Simulation summary

PBE gives ZrSi<sub>3</sub>C<sub>2</sub>Ge<sub>2</sub> (P3m1, trigonal) a D<sub>calc</sub> of 4.746 g/cm3, an avg. NN distance r<sub>NN</sub> of 2.146 Å, a unit-cell edge length a of 3.138 Å, a unit cell dimension c of 14.15 Å and an average Zr-site bond length (10 nearest neighbors) of 3.014 Å.
MACE-MPA-0 (machine-learned potential) gives Pb<sub>3</sub>Zr<sub>2</sub>TiO<sub>9</sub> (Pm, monoclinic) a frequency of the lowest Γ-point optical mode (negative values denote imaginary frequencies) of -48.74 cm-1.
TPSS gives rocksalt hafnium mononitride (Fm-3m, cubic) a D(E) averaged from about 0.2 eV below to about 0.2 eV above E<sub>F</sub> of 0.306 states/eV per atom and an average electron speed at the Fermi level of 10.85 10⁵ m/s.
SevenNet-l3i5 (machine-learned potential) predicts that marcasite-type ruthenium diphosphide (Pnnm, orthorhombic) has a volume per atom of 15 Å^3/atom. In experiments on it, the volume is 14.42 Å³/atom (diffraction).